First-principles data

Task: estimate the PBEsol result for ordered AuAlS0.5Se1.5 in C2.
Answer: effective mass of electrons 0.28 m0

Q: What does LDA give for Na2CaHfTe4 in P2/m?
A: The theoretical VBM–CBM gap is 0.00 eV.

Q: What does LDA give for CoPtSi in F-43m?
A: The C44 is 62.51 GPa, the VRH Poisson's ratio is 0.345, the polycrystalline longitudinal sound velocity is 5.407 km s⁻¹, the polycrystalline transverse sound velocity is 2.630 km s⁻¹ and the Debye temperature derived from elastic moduli is 372.8 K.

Q: What does PBEsol give for Ca4Bi6O13 in Amm2?
A: The average volume per atom is 16.0 Å3/atom.

Q: What does r2SCAN+SOC give for HfMoNb2Ge2 in I4mm?
A: The D(E) averaged from about 0.2 eV below to about 0.2 eV above E_F is 0.592 states/eV per atom.

Q: What does EV93 give for MgAg2SiS4 in I-4?
A: The average high-frequency dielectric constant is 5.126, the isotropically averaged refractive index n(λ → ∞) is 2.264 and the n_e − n_o is -0.077.

Q: What does PBEsol give for AuBPAs in Pmm2?
A: The VRH Poisson's ratio is 0.280, the polycrystalline longitudinal sound velocity is 5.033 km s⁻¹, the polycrystalline transverse sound velocity is 2.783 km s⁻¹ and the Debye temperature derived from elastic moduli is 365.9 K.

Q: What does PBEsol give for ordered Hg0.25Zn0.75Te in Pmm2?
A: The compression modulus is 48 GPa.

Task: estimate the HSE06 result for Ag7In in Fm-3m.
Answer: compression modulus 87 GPa

Task: estimate the PET-OMAD-S (machine-learned potential) result for CaCu2Si2 in Fmmm.
Answer: Debye temperature derived from elastic moduli 476.6 K

Task: estimate the r2SCAN result for chalcopyrite LiInSe2 (remark: without LO-TO splitting).
Answer: ω_max(Γ) 344 cm-1

Task: estimate the ωB97X result for KGa2F7 in Cmmm (on the lattice of KSc2F7).
Answer: theoretical E_g (direct) 10.32 eV

Q: What does r2SCAN give for TaSc2Ru3 in P4/mmm (on the lattice of TaTi2Ru3)?
A: The D(E) averaged from about 0.2 eV below to about 0.2 eV above E_F is 0.266 states/eV per atom.

Task: estimate the HSE06 result for V8Au in I4/mmm (-2% biaxial strain in the (001) plane).
Answer: D(E) averaged from about 0.2 eV below to about 0.2 eV above E_F 0.682 states/eV per atom, E_strain 10.19 meV/atom and average in-plane normal stress (+ tensile, − compressive) -6.194 GPa

Task: estimate the HSE06 result for MnCoTe in F-43m (+1.5% uniaxial strain along [111]).
Answer: theoretical VBM–CBM gap 0.00 eV

Task: estimate the MACE-MPA-0 (machine-learned potential) result for Gd2N in R-3m.
Answer: average volume per atom 21.6 Å3/atom

Q: What does rev-vdW-DF2 give for Hg3S2Se in P31m?
A: The theoretical VBM–CBM gap is 0.00 eV.

Task: estimate the MACE-MPA-0 (machine-learned potential) result for La6As2SbBiP2 in C2/m.
Answer: G_Hill 38.24 GPa, E_Hill 93.91 GPa, maximum phonon frequency at Γ (simulation cell) 217.3 cm-1, mixing enthalpy with respect to C2/m La6As2SbBi3 and C2/m La6As2SbP3 39.02 meV/atom, VRH Poisson's ratio 0.228 and polycrystalline longitudinal sound velocity 4.214 km s⁻¹

Q: What does rVV10 give for CH2ClF in P2_1?
A: The lowest zone-center optical phonon frequency (negative if imaginary) is 53.31 cm-1.

Task: estimate the PBEsol result for CsRb2BiF6 in R3.
Answer: C13 17.22 GPa, C33 23.23 GPa, C44 10.50 GPa, VRH Poisson's ratio 0.331, polycrystalline longitudinal sound velocity 2.788 km s⁻¹ and polycrystalline transverse sound velocity 1.401 km s⁻¹

Q: What does r2SCAN give for TiIrCuGa in F-43m?
A: The lattice parameter along the a axis is 6.067 Å, the D_calc is 11.10 g/cm³ and the ⟨d_NN⟩ is 2.627 Å.

Task: estimate the r2SCAN result for NaBaAgVSe4 in I-4.
Answer: D(E) averaged from about 0.2 eV below to about 0.2 eV above E_F 0.444 states/eV per atom, spin polarisation near the Fermi level 99.35 % and maximum local spin moment 1.230 Bohr magnetons

Q: What does MACE-MPA-0 (machine-learned potential) give for Ti2Si3C5 in I-4m2?
A: The C44 is 77.94 GPa, the VRH Poisson's ratio is 0.323, the polycrystalline longitudinal sound velocity is 8.758 km s⁻¹, the polycrystalline transverse sound velocity is 4.474 km s⁻¹ and the Debye temperature derived from elastic moduli is 659.7 K.

Q: What does LDA give for Ba5Sb2OTe in P4/mmm?
A: The theoretical E_g (direct) is 0.355 eV.

Q: What does optB88-vdW give for WVIr2 in P4/mmm?
A: The D(E) averaged from about 0.2 eV below to about 0.2 eV above E_F is 0.850 states/eV per atom and the average v_F is 4.613 10⁵ m/s.

Task: estimate the r2SCAN+D3(BJ)-ATM result for ordered K0.5Li0.5SnBr3 in R3.
Answer: directionally averaged hole effective mass (harmonic mean) 0.582 m0

Q: What does PBEsol give for Pb3Si2C3 in Fmm2?
A: The average volume per atom is 19.2 Å3/atom.

Task: estimate the r2SCAN+D3(BJ)-ATM result for NaBi2TaO6 in R3 (+1.5% biaxial strain in the (10-10) plane).
Answer: theoretical E_g (direct) 3.640 eV

Q: What does PBEsol+DMFT give for Ti2NbAl3 in Cmmm?
A: The largest local d moment surviving at long times in the paramagnet is 0.224 Bohr magnetons, the largest equal-time local magnetic moment of any d shell is 1.723 Bohr magnetons and the quasiparticle mass enhancement is 1.208.

Q: What does PBEsol give for ordered Sn0.5Ge3.5C in I-4m2 (-1% biaxial strain in the (100) plane)?
A: The average volume per atom is 18.7 Å3/atom.

Q: What does PBEsol give for Ti3CN2 in I4/mmm?
A: The heat of formation is -1.64 eV per atom.

Q: What does PET-OMAD-S (machine-learned potential) give for B-type Sc2O3 in C2/m?
A: The average volume per atom is 10.9 Å3/atom.
Experiment gives Sc2O3 (Ia-3) a volume of 11.92 Å³/atom (diffraction).